RbRaBr3 [Pnma] by r2SCAN meta-GGA -> volume 39 A^3/atom
YCo2B6 [C2/m] by DFT (PBE) -> volume 9 A^3/atom
Na3Ni3SnO8 [C2/m] by HSE06 hybrid DFT -> E_g^HSE06 2.03 eV
K3TaTe4 [P-421c] by DFT (PBE) -> D_calc 4.09 g/cm^3, decomposition energy ΔE_d (compound minus competing phases) -50 meV per atom, cohesive energy per atom 3.34 eV/atom
Ca2MnO4 (dicalcium manganate) [I4/mmm] by r²SCAN+U -> formation enthalpy -2.8 eV/atom
Ti2BrCl3 [Ima2] by r²SCAN+U+rVV10 -> D_calc 3.22 g/cm^3, decomposition energy ΔE_d (compound minus competing phases) 17 meV per atom
Na2Li4CoO4 [P42/nmc] by r2SCAN meta-GGA (remark: the magnetic order is undecided) -> total magnetic moment per atom 0.3 μB/atom
Rb2CrCl4 [I4/mmm] by r2SCAN meta-GGA -> formation enthalpy -1.9 eV/atom
Li2Fe2MoO5 [P21] by r²SCAN+U -> formation enthalpy -1.9 eV/atom
BaLa2ZnS5 [I4/mcm] by DFT (PBE) -> total magnetic moment per atom 0.0 μB/atom
Na4Hg3F13 [P-1] by r2SCAN meta-GGA -> calculated bandgap 0.5 eV
Cs3GdI6 [R-3] by DFT (PBE) -> D_calc 3.54 g/cm^3, decomposition energy ΔE_d (compound minus competing phases) 21 meV per atom, cohesive energy per atom 2.91 eV/atom
K2Al2Ti3O10 [C2/m] by r²SCAN+rVV10 -> total magnetic moment per atom 0.0 μB/atom
Ho5Ni3Be [C2/m] by r2SCAN meta-GGA (remark: 4f moments left out) -> maximum atomic magnetic moment μ_max 0.07 μ_B, μ_0M_s 0.03 T, magnitude of the spin polarization at the Fermi level 7 %, ferromagnetic stabilization energy relative to the lowest competing magnetic order 8 meV per magnetic atom
SnBiAsTe [R3m] by r²SCAN+rVV10 -> formation enthalpy -0.1 eV/atom
Cs2SbBr6 [Fm-3m] by r²SCAN+rVV10 -> D_calc 4.60 g/cm^3, decomposition energy ΔE_d (compound minus competing phases) -32 meV per atom, cohesive energy per atom 2.80 eV/atom, density of states at the Fermi energy 0.38 per eV per atom
CaNi2Al3 [P6/mmm] by r2SCAN meta-GGA -> shear modulus G 63 GPa, Young's modulus 156 GPa
SnGe4Te5 [I4/mmm] by r²SCAN+rVV10 -> formation enthalpy -0.1 eV/atom
CaFeO2Br [C2/m] by r²SCAN+U -> maximum atomic magnetic moment μ_max 3.82 μ_B, μ_0M_s 0.00 T, ferromagnetic stabilization energy relative to the lowest competing magnetic order -101 meV per magnetic atom
BaAl2 [P4/nmm] by r2SCAN meta-GGA -> formation enthalpy -0.3 eV/atom
K2Co3V2O8(OH)2 [C2/m] by r²SCAN+U -> maximum atomic magnetic moment μ_max 2.59 μ_B, μ_0M_s 0.00 T, ferromagnetic stabilization energy relative to the lowest competing magnetic order -6 meV per magnetic atom
CoMn(TeO3)2 [Cm] by r²SCAN+U -> D_calc 4.99 g/cm^3
GaAl3N4 [P63mc] by HSE06 hybrid DFT -> calculated bandgap 4.9 eV [measured: GaAl3N4 (alloy, P63mc): band gap = 5.2 eV (film, doped, 295 K, photoluminescence)]
Li10Tl2S7 [P3m1] by r²SCAN+rVV10 -> volume 18 A^3/atom